First-principles data

[DFT-HSE06] Cs2OsO2F4 (C2/m, #12), +1.2% uniaxial strain along [001]: calculated Eg (direct) = 3.168 eV
[r²SCANh] delafossite AgInO2 (R-3m), -1% uniaxial strain along [11-20]: calculated Eg (direct) = 2.376 eV; vs experimental value: unstrained AgInO2 (3-layer polytype, R-3m): smallest direct gap = 3.0 eV (powder, diffuse reflectance)
[DFT-HSE06] CaTlSeCl (R3m), on the lattice of CaTlSeBr: calculated Eg (direct) = 3.373 eV
[DFT-HSE06] PbSiS2Se2 (C2), on the lattice of GeSiS2Se2: calculated Eg (direct) = 1.142 eV
[DSH] LuFCl2 (C2/c, #15), at 16 GPa: calculated Eg (direct) = 7.689 eV
[N12-SX] KSnH (Ama2, #40), -1% biaxial strain in the (001) plane: calculated Eg (direct) = 0.939 eV
[HISS] Li2TlGaS4 (I-4, #82): calculated Eg (direct) = 3.260 eV
[DFT-HSE06] CsLiMgS2 (C2/m, #12): calculated Eg (direct) = 4.235 eV
[DSH] ordered Mg0.25Cd0.25Zn0.5Se (R3m, #160): calculated Eg (direct) = 2.724 eV
[DFT-PBEsol] GaBNP (P3m1), at 4 GPa: calculated Eg (direct) = 0.524 eV
[DFT-HSE06] Ag2CdHfSe2Te2 (Fmm2): calculated Eg (direct) = 1.708 eV, harmonic average of the effective mass of holes over crystal directions = 0.634 m₀
[HSE06+D3(BJ)] HfSn2S5Se (Cm), -4.5% uniaxial strain along [001], other dimensions held: calculated Eg (direct) = 1.770 eV
[DFT-HSE06] AgCuZnGeSe4 (I-4, #82): calculated Eg (direct) = 1.070 eV
[r²SCANh+SOC] ordered Sn0.5Ge0.5S0.25Se0.75 (Pm, #6), +3% biaxial strain in the (001) plane: calculated Eg (direct) = 1.672 eV
[DFT-HSE06] Mg2CdO3 (C2/c, #15), on the lattice of Mg2ZnO3: calculated Eg (direct) = 3.970 eV
[DFT-r2SCAN] tetragonal scheelite LuNbO4: calculated Eg (direct) = 4.299 eV
[DFT-HSE06] Pb2CdSnSe4 (R-3m, #166): calculated Eg (direct) = 0.626 eV
[DFT-HSE06] AlB4N3P2 (R3m, #160), -2% biaxial strain in the (0001) plane: calculated Eg (direct) = 2.155 eV
[DFT-HSE06] cubic Rb2SiF6 (Fm-3m, #225): calculated Eg (direct) = 9.352 eV
[r²SCANh+SOC] LaTaO4 (I4_1/a, #88), +1.2% biaxial strain in the (001) plane: calculated Eg (direct) = 6.220 eV, total energy per atom referenced to zero strain = 3.232 meV atom⁻¹, average in-plane normal stress (+ tensile, − compressive) = 3.005 GPa
[DFT (LDA)] Pb2ZnS3 (Cmcm): calculated Eg (direct) = 0.919 eV
[evGW@r²SCAN] 4H-ZnS (P63mc), at 5 GPa: calculated Eg (direct) = 4.327 eV; vs experimental value: ZnS (4H, P63mc) at ambient pressure: band gap = 3.85 eV
[DFT-r2SCAN] CdAl4As4S (R3m, #160), +1% biaxial strain in the (10-10) plane, other dimensions held: calculated Eg (direct) = 1.883 eV
[rev-vdW-DF2] Na2GeBr2Cl2 (Cmmm, #65): calculated Eg (direct) = 2.990 eV
[BLYP] ordered In0.6Al0.4P0.6As0.4 (R3m, #160): calculated Eg (direct) = 0.171 eV
[DFT-r2SCAN] MgTe (P4_2/mnm, #136): calculated Eg (direct) = 3.080 eV; vs experimental value: MgTe (F-43m): band gap = 3.5 eV (quoted in the Experimental column of Table 1)
[DFT-r2SCAN] ordered Mg0.2Cd0.8Te (R3m, #160), +2.25% uniaxial strain along [1-100]: calculated Eg (direct) = 1.303 eV
[r²SCANh] cubic CaSiO3 perovskite: calculated Eg (direct) = 6.932 eV
[DD-RSH-CAM] Ga2Al4P5As (P3m1, #156): calculated Eg (direct) = 2.745 eV
[GLLB-SC] BeCdO2 (I-42d), at 1.5 GPa: calculated Eg (direct) = 3.121 eV
[DFT-HSE06] AlN (P4_2/mnm, #136): calculated Eg (direct) = 5.251 eV; vs experimental value: AlN (F-43m): smallest direct gap = 5.93 eV (film, spectroscopic ellipsometry)
[r²SCAN+D3(BJ)] MgSnP2O8 (C2/m, #12), -0.5% biaxial strain in the (100) plane: calculated Eg (direct) = 3.860 eV